formula; symmetry; system; method; remark; result; measured
rhombohedral NaBe₄As₃; R-3m, no. 166; -; mBEEF; -; effective mass of electrons 0.35 m_e; -
orthorhombic LuCuOS; Cmme, no. 67; -; HSE06; -; effective mass of electrons 0.60 m_e; -
cubic K₂TiTeO₆; Fm-3m, no. 225; -; mBEEF; -; effective mass of electrons 0.43 m_e; -
tetragonal Zr₂TaIr; P4₂/mmc, no. 131; using the Ti₂TaIr cell parameters; r2SCAN+rVV10+SOC; -; DOS within ~0.2 eV of EF 0.722 states/eV per atom; -
hexagonal LaCu₂Sn₃; P6/mmm, no. 191; -; HSE06; -; "elastic stiffness c11 94.99 GPa; elastic stiffness c12 60.03 GPa; elastic stiffness c13 39.10 GPa; elastic stiffness c33 141.9 GPa; elastic stiffness c44 -2.12 GPa"; -
RuB; P-6m2; +2% biaxial strain in the (10-10) plane, other dimensions held; SG4; -; "DOS within ~0.2 eV of EF 0.278 states/eV per atom; mean Fermi speed 6.493 10⁵ m/s; energy relative to the unstrained structure 19.66 meV atom⁻¹; avg. in-plane stress (+ = tension) 15.35 GPa"; -
CdZnS2; R3m; +1.5% shear strain between [0001] and [11-20]; r2SCAN; -; wavenumber of the lowest-lying optical phonon at the Brillouin zone centre (negative if imaginary) 33.44 cm^-1; -
SiS2; P21/c; -; r2SCAN+D3(BJ); -; V/N 22.8 Å³/atom; SiS2 (I-42d): volume 21.34 Å³/atom (diffraction)
monoclinic ScInCl₄Br₂; C2, no. 5; -; r2SCAN; doubtful: it includes the strain energy of another functional's geometry; alloy formation enthalpy from the C2/m parent compounds ScCl₂Br and InCl₂Br 9.950 meV atom⁻¹; -
tetragonal CaZn₂AlSi; I-4m2, no. 119; -; r2SCAN+SOC; -; formation enthalpy -0.30 eV/atom; -
trigonal In₇Sn₂; P-31m, no. 162; -; r2SCAN; -; V/N 26.5 Å³/atom; -
triclinic Ba₂LaRuO₆; P-1, no. 2; -; SevenNet-l3i5+D3(BJ) (machine-learned potential); not the ground state; wavenumber of the lowest-lying optical phonon at the Brillouin zone centre (negative if imaginary) 43.94 cm^-1; -
Sr2AsCl; R-3m; +3% biaxial strain in the (0001) plane; PBEsol; -; theoretical bandgap 1.34 eV; -
trigonal BAl₂P₂As; P3m1, no. 156; -; HSE06; doubtful: it includes the strain energy of another functional's geometry; formation enthalpy -0.29 eV/atom; -
Ru3Zn; P-6m2; -1% biaxial strain in the (10-10) plane; HISS; -; "DOS within ~0.2 eV of EF 0.375 states/eV per atom; mean Fermi speed 7.389 10⁵ m/s; energy relative to the unstrained structure 5.130 meV atom⁻¹; avg. in-plane stress (+ = tension) -6.281 GPa"; -
CdInGaTe2S2; P1; -; AM05; -; effective mass of electrons 0.14 m_e; -
V2Nb3N5; P-6m2; -; PET-OMat-S (machine-learned potential); -; formation enthalpy -1.11 eV/atom; -
tetragonal V₂Sn; I4/mmm, no. 139; -; r2SCAN; -; ρ(300 K) 25.9 μΩ cm; -
tetragonal Na₂MgSiSe₄; I-42m, no. 121; -; MACE-MPA-0 (machine-learned potential); -; wavenumber of the lowest-lying optical phonon at the Brillouin zone centre (negative if imaginary) 29.51 cm^-1; -
trigonal NaLiTa₂S₄; P-3m1, no. 164; -1.5% equibiaxial strain in (0001), other strain components zero; DD-PBE0; -; theoretical minimum direct band gap 2.024 eV; -
trigonal InGaSeTe; P3m1, no. 156; (0001) in-plane biaxial strain of -1.5%; optB88-vdW; -; V/N 31.0 Å³/atom; -
hexagonal Ba₂CuAu; P6₃/mmc, no. 194; +1.5% [1-100] uniaxial strain, lateral dimensions fixed; r2SCAN; without LO-TO splitting; highest phonon wavenumber at q = 0 (without LO–TO splitting) 128 cm^-1; -
cristobalite-type GeO₂; P4₁2₁2, no. 92; -; r2SCAN; doubtful; "average lattice thermal conductivity at 300 K 6.985 W/(m·K); lattice contribution to the c-axis thermal conductivity at 300 K 9.233 W/(m·K); direction-averaged lattice contribution to the thermal conductivity at 300 K with every element isotopically pure 7.042 W/(m·K)"; GeO2 (P42/mnm): thermal conductivity 52.9 W/(m K) (film, 1100 nm, along c, 300 K, time-domain thermoreflectance)
Si3GeTe4I4; P1; -0.75% biaxial strain in the (010) plane; rVV10; -; wavenumber of the lowest-lying optical phonon at the Brillouin zone centre (negative if imaginary) 31.00 cm^-1; -
tetragonal W₃Rh₂Pt; P4/mmm, no. 123; -; r2SCAN; -; "e-ph resistivity at 300 K (I ∥ ab) 10.97 μΩ cm; e-ph resistivity at 300 K (I ∥ c) 16.73 μΩ cm; λ 0.333; electron mean free path λ (300 K) 11.39 nm"; -
Zr2VMo2; R-3m; -; HSE06; -; wavenumber of the lowest-lying optical phonon at the Brillouin zone centre (negative if imaginary) 140.7 cm^-1; -
tetragonal BaRh₂Sn₂; I4/mmm, no. 139; -; SevenNet-l3i5 (machine-learned potential); -; V/N 24.9 Å³/atom; -
rhombohedral Ce₂PdZnO₆; R-3, no. 148; -; r2SCAN; doubtful: the gap is so narrow that the bands may be inverted; effective mass of electrons 6.61 m_e; -
hexagonal LiBaP; P-6m2, no. 187; -; PET-MAD-S 1.6 (machine-learned potential); -; V/N 25.4 Å³/atom; -
hexagonal BaAg₂Ga₃; P6/mmm, no. 191; -; PET-OMat-S (machine-learned potential); -; wavenumber of the lowest-lying optical phonon at the Brillouin zone centre (negative if imaginary) 50.22 cm^-1; -
monoclinic Ag₂Cu₃Al₂; C2/m, no. 12; -; HSE06; -; wavenumber of the lowest-lying optical phonon at the Brillouin zone centre (negative if imaginary) 71.07 cm^-1; -
rhombohedral MgCd₃HgS₅; R3m, no. 160; -; PET-OMat-S+D3(BJ) (machine-learned potential); -; bulk modulus 57 GPa; -